Calculated properties

DFT (PBEsol) predicts that LiInO$_2$ (lithium indium oxide) [R$\bar{3}$m] (ε_[0001] = +0.75%, uniaxial) has a lowest optical phonon at the zone centre (negative if imaginary) of 105.7 cm⁻¹.

PET-OMat-S (machine-learned potential) predicts that ordered Sn$_{0.3}$Si$_{0.7}$ [R3m] has a lowest optical phonon at the zone centre (negative if imaginary) of 45.27 cm⁻¹.

SCAN predicts that GaBP2 [P3m1] (+2% biaxial strain in the (0001) plane) has a lowest optical phonon at the zone centre (negative if imaginary) of 116.6 cm⁻¹.

DFT (PBEsol) gives rutile germanium dioxide [P4$_2$/mnm] (under +3.38% shear between [110] and [001]) a lowest optical phonon at the zone centre (negative if imaginary) of 148.2 cm⁻¹.

DFT (r2SCAN) gives open-framework silicon (Si24) a lowest optical phonon at the zone centre (negative if imaginary) of 58.95 cm⁻¹.

PET-OMAD-S (machine-learned potential) gives ordered Cd$_{0.5}$Zn$_{0.5}$S$_{0.5}$Se$_{0.5}$ [P3m1] (ε_[0001] = +3.6%, uniaxial) a lowest optical phonon at the zone centre (negative if imaginary) of 50.01 cm⁻¹.

rVV10 predicts that GeBi$_2$Sb$_2$S$_7$ [P3m1] has a lowest optical phonon at the zone centre (negative if imaginary) of -45.55 cm⁻¹.

SevenNet-l3i5 (machine-learned potential) predicts that intermetallic Cu$_2$AuIn [F$\bar{4}$3m] has a lowest optical phonon at the zone centre (negative if imaginary) of 79.41 cm⁻¹.

DFT (PBEsol) gives La$_2$PbGeO$_6$ [P4/mmm] a lowest optical phonon at the zone centre (negative if imaginary) of -233.0 cm⁻¹.

DFT (PBEsol) predicts that TaSiGe$_2$ [P$\bar{4}$m2] has a lowest optical phonon at the zone centre (negative if imaginary) of -31.43 cm⁻¹.

PET-OMat-S (machine-learned potential) predicts that wurtzite indium antimonide (under +1.5% shear between [0001] and [11$\bar{2}$0]) has a lowest optical phonon at the zone centre (negative if imaginary) of 30.09 cm⁻¹.

DFT (PBE) gives PbZrO$_3$ (lead zirconate) [Pm$\bar{3}$m] (at the lattice parameters of PbTiO$_3$) a lowest optical phonon at the zone centre (negative if imaginary) of -181.4 cm⁻¹ and a mean electronic relative permittivity of 6.769. When unstrained PbZrO3 (Pbam) is measured, the electronic permittivity is 4.8.

rVV10 gives Pb$_2$OS [P$\bar{4}$m2] a lowest optical phonon at the zone centre (negative if imaginary) of -123.0 cm⁻¹.

PET-OMat-S (machine-learned potential) gives the nickel cobalt telluride NiCo$_2$Te$_4$ [Fd$\bar{3}$m] a lowest optical phonon at the zone centre (negative if imaginary) of 82.94 cm⁻¹.

PBE+D4 predicts that the calcium magnesium arsenide CaMg$_2$As$_2$ [P$\bar{3}$m1] (-0.8% equibiaxial strain in (0001)) (remark: doubtful: the cell isn't fully relaxed) has a lowest optical phonon at the zone centre (negative if imaginary) of 104.9 cm⁻¹.

PET-OMat-S (machine-learned potential) gives the titanium vanadium silicide Ti$_3$VSi$_4$ [Pmmm] a lowest optical phonon at the zone centre (negative if imaginary) of -45.43 cm⁻¹.

DFT (PBE) predicts that beta-Li3PO4 [Pmn21] (+1.5% biaxial strain in the (100) plane) has a lowest optical phonon at the zone centre (negative if imaginary) of 154.4 cm⁻¹, a mean electronic relative permittivity of 2.514 and a long-wavelength refractive index (mean over directions) of 1.586. When unstrained Li3PO4 (Pmn21) is measured, the refractive index is 1.557 (at 589 nm, middle principal value, optical mineralogy).

DFT (LDA) predicts that MoN [P63/mmc] (-1% biaxial strain in the (0001) plane) has a lowest optical phonon at the zone centre (negative if imaginary) of 121.2 cm⁻¹.

DFT (PBEsol) gives ordered Cd$_{0.25}$Zn$_{0.75}$Te [P3m1] (-1.2% equibiaxial strain in (0001)) a lowest optical phonon at the zone centre (negative if imaginary) of 26.91 cm⁻¹.

vdW-DF gives wurtzite copper hydride a lowest optical phonon at the zone centre (negative if imaginary) of 98.36 cm⁻¹.

GFN1-xTB (tight binding) predicts that the zirconium tungsten selenide ZrWSe$_4$ [Pc] (remark: doubtful: it relaxed to a cell whose proportions differ from the given one's by over 8%) has a lowest optical phonon at the zone centre (negative if imaginary) of 57.24 cm⁻¹.

PBE+D3(BJ) predicts that InGaTe2 [P63mc] has a lowest optical phonon at the zone centre (negative if imaginary) of 18.09 cm⁻¹.

PET-OMat-S (machine-learned potential) predicts that ordered AlSb$_{0.5}$As$_{0.5}$ [R3m] has a lowest optical phonon at the zone centre (negative if imaginary) of 57.79 cm⁻¹.

MACE-MPA-0 (machine-learned potential) predicts that the hafnium tantalum oxide HfTaO$_4$ [P2$_1$/c] has a lowest optical phonon at the zone centre (negative if imaginary) of 53.34 cm⁻¹.